Benchmark for C5H18B9N (P-1)

### Volume
| source | value | notes |
|---|---|---|
| r²SCAN+rVV10 | 8.57 Å³/atom | calculated |
| lab | 9.06 Å³/atom | 160 K, diffraction |